Formula & Space group & Case & Theory & Remark & Result & experiment \\
\hline
Pb2SnS2Se & P3m1 & - & DFT-PBE & - & formation enthalpy -0.50 eV per atom & - \\
Ru2Pt & R32 & neutral Ru vacancy defect (next to 4 Pt and 8 Ru), supercell of 24 atoms, under platinum-rich conditions & DFT-PBEsol & - & formation energy 1.80 eV & - \\
ordered Ge0.4Si0.6 & P-1 & substitutional Al impurity at the Si site (next to 3 Ge and 1 Si), 1/18 substitution & DFT-PBEsol & - & substitution energy E_sub 0.46 eV & - \\
IrO2 & P42/mnm & (100) surface, 13.5 Å film & optB86b-vdW & doubtful: it includes the strain energy of another functional's geometry & γ_surf 2.36 J m-2 & - \\
Rh2Al9 & P21/c & (001)-oriented surface, 13.0 Å thick & DFT-PBEsol & - & calculated bandgap energy 0.00 eV & - \\
YMnAl & - & (100) slab, with a thickness of about 10 Å, orientation given in the ordered crystal's own axes & DFT-r2SCAN & - & net magnetization 1.19 Bohr magnetons per atom & - \\
ordered W0.5Mo0.5N & P63/mmc & - & DFT-PBEsol & - & density of electronic states g(E) within roughly 0.4 eV on either side of the Fermi level 0.387 states/eV per atom & - \\
CoAuAgGa & P4mm & (110)-oriented surface, 8.2 Å thick & optB88-vdW & - & density of electronic states g(E) within roughly 0.2 eV on either side of the Fermi level 0.749 states/eV per atom & - \\
TlInP2S7 & C2 & Ge substituting for P, 25% Ge & DFT-PBE & - & net spin magnetic moment per cell 1 Bohr magnetons; highest spin moment of any atom 0.274 Bohr magnetons & - \\
hexagonal perovskite CsMgCl3 & - & - & DFT-HSE06 & - & calculated width of the largest electronic gap close to E_F 6.477 eV; calculated energy of the lowest unoccupied state relative to the highest occupied state 6.477 eV & band gap 8.5 eV \\
WFe2Al & Fm-3m & (110) surface, 8.3 Å film & EAM (force field) & not the ground state & γ_surf 1.84 J m-2 & - \\
powellite (CaMoO4) & - & (001)-oriented surface, 11.6 Å thick & DFT-PBE & - & electron affinity 4.17 eV & - \\